Calculated properties

At the GFN1-xTB (tight binding) level, WTiS3Se [P3m1, trigonal] (remark: doubtful: it relaxed to a cell whose proportions differ from the given one's by over 8%) shows an electronic density of states near the Fermi level (within about 0.2 eV) of 0.502 states/eV per atom.
At the PBE+D3(BJ) level, InGa5N6 [Cm, monoclinic] (ε_[100] = +2%, uniaxial) shows a CBM effective mass of 0.13 m0.
At the DFT-LDA level, HfZr2TiO8 [C222, orthorhombic] shows a CBM effective mass of 0.78 m0.
According to DFT (PBE), SrFe2HfO6 [R3, rhombohedral] has a magnetic moment of 0.0 μ_B/atom.
At the mBJ level, BaCu2O2 [I41/amd, tetragonal] ((100) biaxial strain, ε = -4.5%) shows a directionally averaged hole effective mass (harmonic mean) of 1.021 m0.
According to DFT (PBE), K2Au4CdS4 [Ibam, orthorhombic] ((010) biaxial strain, ε = +0.5%) has a longest S bond length in the first coordination shell of 2.328 angstrom.
According to r2SCAN meta-GGA, NbVN2 [Pmm2, orthorhombic] has a K_0 of 332 GPa.
At the PBE0 level, cubic perovskite CaSnO3 [Pm-3m] (at 4 GPa) shows a calculated smallest valence-to-conduction band gap at the same k-point of 5.064 eV.
At the DFT (PBE) level, TaNb4C5 [R-3m] (at 12 GPa) shows a volume of 11 A^3/atom.
According to GW (G0W0@PBE), CsNaF2 [R-3m, rhombohedral] has a calculated smallest valence-to-conduction band gap at the same k-point of 8.623 eV.
Measurements on unstrained NiSb (NiAs type (B8), P63/mmc) find a = 3.942, c = 5.155 Å (50 at.% Sb). Measurements on unstrained NiSb (P63/mmc) find a density of 8.75 g/cm³ (300 K). According to DFT (PBE), hexagonal nickel antimonide ((0001) biaxial strain, ε = -0.75%) has a unit cell dimension a of 3.940 angstrom, a c lattice constant of 5.195 angstrom, a theoretical density of 8.584 g/cc, a mean nearest-neighbour distance of 2.608 angstrom, a minimum distance from Sb to its nearest neighbors of 2.619 angstrom and a longest Sb bond length in the first coordination shell of 2.619 angstrom.
At the DFT (PBE) level, Sc2AlBiO6 [R3, rhombohedral] (R3 atomic arrangement with 88% mixed pairs) (remark: doubtful: it includes the strain energy of another functional's geometry) shows a configurational energy relative to the ordered R3 structure containing 100% unlike pairs of -12.01 meV/atom.
In the lab, HfSiO4 (amorphous) shows a band gap of 6.0 eV. According to GW (G0W0@PBE), hafnium silicate [Cmmm, orthorhombic] has a calculated energy band gap of 3.7 eV.
At the PET-MAD-S 1.6+D3(BJ) (machine-learned potential) level, Al2Se2ClBr [Pmm2, orthorhombic] ((001) biaxial strain, ε = +1.2%) shows an energy difference ΔE with respect to the unstrained lattice of 2.758 meV/atom and a mean in-plane stress σ_∥ (positive = tensile) of 1.612 GPa.
In experiments on unstrained MgPb2TeO6 (Fm-3m), the highest zone-centre phonon is 761 cm⁻¹ (powder, Raman). According to r2SCAN meta-GGA, cubic MgPb2TeO6 ((001) biaxial strain, ε = +0.75%) (remark: without LO-TO splitting) has a maximum zone-center phonon frequency (no LO-TO splitting) of 763 cm^-1.
According to rigid-ion Morse (force field), SrCaTi2O6 [I-42m, tetragonal] ((001) biaxial strain, ε = +0.8%) has an energy difference ΔE with respect to the unstrained lattice of 1.161 meV/atom and a mean in-plane stress σ_∥ (positive = tensile) of 1.977 GPa.
Experiment gives BaSi (Cmcm) a volume of 30.97 Å³/atom (diffraction). According to PET-MAD-S 1.6 (machine-learned potential), BaSi [Cmcm] has a volume of 31 A^3/atom.
At the PET-OMat-S (machine-learned potential) level, LuCo3P2 [P6/mmm] shows a volume of 13 A^3/atom.
At the DFT-LDA level, Ni6SbSe2 [I4mm, tetragonal] shows an electronic density of states near the Fermi level (within about 0.2 eV) of 0.775 states/eV per atom.
As measured, unstrained ZrN (Fm-3m) has a volume of 11.99 Å³/atom (diffraction). At the DFT (PBE) level, rock-salt zirconium nitride (ε_[001] = -0.8%, uniaxial) shows a volume of 12 A^3/atom.
According to MACE-MPA-0 (machine-learned potential), CrNi6Al [P4/mmm, tetragonal] has a volume of 11 A^3/atom.
At the r2SCAN meta-GGA level, cubic perovskite SrNbO3 [Pm-3m] (-1% uniaxial strain along [110]) (remark: doubtful) shows an electronic density of states near the Fermi level (within about 0.2 eV) of 0.242 states/eV per atom.
According to DFT (PBEsol), MnTi2SnO6 [R3, rhombohedral] ((0001) biaxial strain, ε = -1%) has a unit cell dimension a of 5.300 angstrom, a c lattice constant of 13.83 angstrom, a theoretical density of 5.411 g/cc, a mean nearest-neighbour distance of 1.954 angstrom, a minimum distance from Ti to its nearest neighbors of 1.855 angstrom and a longest Ti bond length in the first coordination shell of 2.081 angstrom.
At the DFT (PBE) level, Ruddlesden-Popper Sr3Fe2O6 [I4/mmm, tetragonal] (ε_biax = +2.4% in the (110) plane, all other strains zero) shows a mean nearest-neighbour distance of 2.143 angstrom, a minimum distance from O to its nearest neighbors of 1.944 angstrom and a longest O bond length in the first coordination shell of 1.998 angstrom.